First-principles data

Calculations on OsGe [P213] with PET-MAD-S 1.6 (machine-learned potential) (remark: without LO-TO splitting) yield a maximum zone-center phonon frequency (no LO-TO splitting) of 326 cm-1.
Experimentally, unstrained TiO2 (rutile, P42/mnm) has a highest zone-centre phonon of 826 cm⁻¹ (Raman). Calculations on rutile (TiO2) (+2% uniaxial strain along [001]) with MACE-MPA-0 (machine-learned potential) (remark: without LO-TO splitting) yield a maximum zone-center phonon frequency (no LO-TO splitting) of 761 cm-1.
With MACE-MPA-0 (machine-learned potential), we obtain for ZrTaSi2 [P4/mmm] (remark: without LO-TO splitting) a maximum zone-center phonon frequency (no LO-TO splitting) of 370 cm-1.
Calculations on HfTaN2 [P-6m2] (+1.5% uniaxial strain along [0001]) with DFT-PBEsol (remark: without LO-TO splitting) yield a maximum zone-center phonon frequency (no LO-TO splitting) of 644 cm-1.
Calculations on ZrSnSi2O8 [Immm] with SevenNet-0 (machine-learned potential) (remark: without LO-TO splitting) yield a maximum zone-center phonon frequency (no LO-TO splitting) of 857 cm-1.
With DFT-PBEsol, we obtain for Sn2GeSi [R3m] (at 0.5 GPa) (remark: without LO-TO splitting) a maximum zone-center phonon frequency (no LO-TO splitting) of 368 cm-1.
With DFT-PBE, we obtain for cubic ZrN (remark: without LO-TO splitting) a maximum zone-center phonon frequency (no LO-TO splitting) of 478 cm-1.
Calculations on Au2ZnSnS4 [I-42m] with PET-MAD-S 1.6 (machine-learned potential) (remark: without LO-TO splitting) yield a maximum zone-center phonon frequency (no LO-TO splitting) of 309 cm-1.
Calculations on LiInB2C2 [Imm2] with PET-OMAD-S (machine-learned potential) (remark: without LO-TO splitting) yield a maximum zone-center phonon frequency (no LO-TO splitting) of 1154 cm-1.
With MACE-MPA-0 (machine-learned potential), we obtain for Hf2Si2SeS [P4mm] (+1.5% uniaxial strain along [001]) (remark: without LO-TO splitting) a maximum zone-center phonon frequency (no LO-TO splitting) of 290 cm-1.
With PET-OMat-S (machine-learned potential), we obtain for beta-Sn3N4 (remark: without LO-TO splitting) a maximum zone-center phonon frequency (no LO-TO splitting) of 734 cm-1.
Calculations on MgSiAs2 [P3m1] with AM05 (remark: without LO-TO splitting) yield a maximum zone-center phonon frequency (no LO-TO splitting) of 428 cm-1.
Calculations on SnZnTe2 [R-3m] with MACE-MPA-0 (machine-learned potential) (remark: without LO-TO splitting) yield a maximum zone-center phonon frequency (no LO-TO splitting) of 125 cm-1.
In experiments on Bi2Se3 (R-3m), the highest zone-centre phonon is 178 cm⁻¹ (at 4 K, by Raman scattering, on a single crystal). Calculations on rhombohedral Bi2Se3 [R-3m] (at 3 GPa) with GFN1-xTB (tight binding) (remark: without LO-TO splitting) yield a maximum zone-center phonon frequency (no LO-TO splitting) of 214 cm-1.
With DFT-r2SCAN, we obtain for inverse perovskite La3InN (remark: without LO-TO splitting) a maximum zone-center phonon frequency (no LO-TO splitting) of 294 cm-1.
Calculations on ScGa2AlN4 [Cmmm] (on the lattice of ScIn2AlN4) with DFT-PBEsol (remark: without LO-TO splitting) yield a maximum zone-center phonon frequency (no LO-TO splitting) of 548 cm-1.
When Si (P63/mmc) is measured, the highest zone-centre phonon is 516 cm⁻¹ (4-layer polytype, powder, Raman at room temperature). Calculations on hexagonal diamond Si [P63/mmc] with GFN1-xTB (tight binding) (remark: without LO-TO splitting) yield a maximum zone-center phonon frequency (no LO-TO splitting) of 439 cm-1.
Calculations on TaRuCoAl [P4mm] (+1.5% biaxial strain in the (001) plane) with DFT-PBE (remark: without LO-TO splitting) yield a maximum zone-center phonon frequency (no LO-TO splitting) of 367 cm-1.
As measured, unstrained CuCl (F-43m) has a highest zone-centre phonon of 173 cm⁻¹ (single crystal, 80 K, Raman). Calculations on zinc blende CuCl [F-43m] (-2% uniaxial strain along [001]) with MACE-MPA-0 (machine-learned potential) (remark: without LO-TO splitting) yield a maximum zone-center phonon frequency (no LO-TO splitting) of 146 cm-1.
With PET-OMat-S+D3(BJ) (machine-learned potential), we obtain for Al2PAs [Pmn21] (remark: without LO-TO splitting) a maximum zone-center phonon frequency (no LO-TO splitting) of 435 cm-1.
Calculations on ScAsSe2Te [R3m] (on the lattice of ScSbSe2Te) with PBE+D3(BJ) (remark: without LO-TO splitting) yield a maximum zone-center phonon frequency (no LO-TO splitting) of 254 cm-1.
Calculations on CuZr2 [I4/mmm] with DFT-PBE (remark: without LO-TO splitting) yield a maximum zone-center phonon frequency (no LO-TO splitting) of 209 cm-1.
With PET-MAD-S 1.6 (machine-learned potential), we obtain for Pb4Ge3Sn [R3m] (remark: without LO-TO splitting) a maximum zone-center phonon frequency (no LO-TO splitting) of 206 cm-1.
When LiNbO3 (R-3) is measured, the highest zone-centre phonon is 738 cm⁻¹ (powder, Raman scattering). With DFT (LDA), we obtain for ilmenite LiNbO3 (remark: without LO-TO splitting) a maximum zone-center phonon frequency (no LO-TO splitting) of 784 cm-1.
In experiments on unstrained GaN (F-43m), the highest zone-centre phonon is 552 cm⁻¹. With GFN1-xTB (tight binding), we obtain for zinc blende GaN (+1.5% uniaxial strain along [111]) (remark: without LO-TO splitting) a maximum zone-center phonon frequency (no LO-TO splitting) of 408 cm-1.
With DFT-PBE, we obtain for B2 MgAu [Pm-3m] (+3% biaxial strain in the (111) plane, other dimensions held) (remark: without LO-TO splitting) a maximum zone-center phonon frequency (no LO-TO splitting) of 181 cm-1.
Calculations on Rb2Ca2AsSb [P4mm] with DFT (LDA) (remark: without LO-TO splitting) yield a maximum zone-center phonon frequency (no LO-TO splitting) of 220 cm-1.
With DFT-PBEsol, we obtain for MgZnO2 [Pmc21] (remark: without LO-TO splitting) a maximum zone-center phonon frequency (no LO-TO splitting) of 549 cm-1.
In experiments on Si0.75Ge0.25 (diamond-type random alloy, Fd-3m), the highest zone-centre phonon is 502 cm⁻¹ (film, 300 K, Raman scattering). With DFT (LDA), we obtain for GeSi3 [Pmn21] (-1.5% biaxial strain in the (001) plane) (remark: without LO-TO splitting) a maximum zone-center phonon frequency (no LO-TO splitting) of 516 cm-1.
With MACE-MPA-0 (machine-learned potential), we obtain for Cs2LiInI6 [P4/mmm] (remark: doubtful: it relaxed to a cell whose proportions differ from the given one's by over 8%; without LO-TO splitting) a maximum zone-center phonon frequency (no LO-TO splitting) of 166 cm-1.
With PET-MAD-S 1.6 (machine-learned potential), we obtain for B2 AlNi (+4.5% biaxial strain in the (111) plane, other dimensions held) (remark: without LO-TO splitting) a maximum zone-center phonon frequency (no LO-TO splitting) of 295 cm-1.
Calculations on BaAl2TiO6 [R32] with MACE-MPA-0+D3(BJ) (machine-learned potential) (remark: without LO-TO splitting) yield a maximum zone-center phonon frequency (no LO-TO splitting) of 787 cm-1.